Calculated properties

Y5Pd4In (P4/mmm, no. 123) | DFT (PBEsol) | volume 21.7 Å³ per atom
NaAuCo2O4 (C2/m, no. 12) | PET-OMAD-S (machine-learned potential) | volume 10.8 Å³ per atom
Li5CaZn5Sn (Cm, no. 8) | DFT (PBEsol) | volume 17.0 Å³ per atom
SrInClBr2 (P2_1/m, no. 11) | DFT (PBEsol) | volume 32.4 Å³ per atom
CsLi3TaNb3S12 (R-3, no. 148) | DFT (r2SCAN) | volume 20.0 Å³ per atom
D019 Co3Pt | CHGNet 0.3.0 (machine-learned potential) | volume 12.2 Å³ per atom
ScRhPtIn (I-4m2, no. 119) | DFT (PBEsol) | volume 16.5 Å³ per atom
CuIrS2 (R-3m, no. 166) | DFT (PBEsol) | volume 18.1 Å³ per atom
CaV2O6 (C2/c, no. 15) | DFT (PBEsol) | volume 16.0 Å³ per atom
NbMo3WAl (Cm, no. 8) | DFT (PBEsol) | volume 15.7 Å³ per atom
Mg3PdAl3Sn2 (P-62m, no. 189) | DFT (PBEsol) | volume 19.8 Å³ per atom
Y2FeAl4Ga2 (I4/mmm, no. 139) | DFT (r2SCAN) (remark: doubtful) | volume 18.3 Å³ per atom
VGa4 (Im-3m, no. 229) | DFT (PBEsol) | volume 18.7 Å³ per atom
GaBN2 (Amm2, no. 38) | r2SCAN+rVV10 | volume 11.0 Å³ per atom
Zr4Ti2Ge3 (Amm2, no. 38) | DFT (r2SCAN) | volume 19.3 Å³ per atom
Mg2HfGeO6 (R3, no. 146) | DFT (PBEsol) | volume 10.6 Å³ per atom
Pb2SeTe (I4_1/amd, no. 141) | DFT (r2SCAN) | volume 32.3 Å³ per atom
Ag2TlInS4 (I-4, no. 82) | hybrid DFT (HSE06) | volume 25.3 Å³ per atom
UOS (P4/nmm, no. 129) | MACE-MPA-0 (machine-learned potential) | volume 16.1 Å³ per atom [expt.: volume 16.48 Å³/atom (diffraction)]
Cu4Sn3Bi (Pmm2, no. 25) | hybrid DFT (HSE06) | volume 19.7 Å³ per atom
Sn2Ge6Se6TeS (Imm2) | DFT (PBEsol) | volume 23.2 Å³ per atom
Ti4FeZn (P4/mmm, no. 123) | DFT (PBEsol) | volume 14.7 Å³ per atom
TaMo5Pt10 (Immm) | PET-OMAD-S (machine-learned potential) | volume 15.1 Å³ per atom
Ti3VMoC5 (Cm, no. 8) | DFT (PBEsol) | volume 9.7 Å³ per atom
Cs4Au2AsP (Amm2, no. 38) | PET-OMat-S+D3(BJ) (machine-learned potential) | volume 35.1 Å³ per atom
MgBiO3 (R-3, no. 148) | MACE-MPA-0 (machine-learned potential) | volume 13.9 Å³ per atom
bct Si (I4/mmm) | GFN1-xTB (tight binding) | volume 23.1 Å³ per atom [expt.: Si (Fd-3m): volume 20.02 Å³/atom (298 K, diffraction)]
BaCaSc8Ga10 (I4/mmm) | DFT (r2SCAN) | volume 20.5 Å³ per atom
YSc2CuAl3Ge2 (Amm2, no. 38) | DFT (PBEsol) | volume 17.7 Å³ per atom
Ga5As2Sb3 (Cm, no. 8) | DFT (PBEsol) | volume 26.1 Å³ per atom
Sc3SnO (P4/mbm, no. 127) | DFT (r2SCAN) | volume 17.7 Å³ per atom
Cu2MoSe4 (P-42m, no. 111) | DFT (LDA) | volume 22.2 Å³ per atom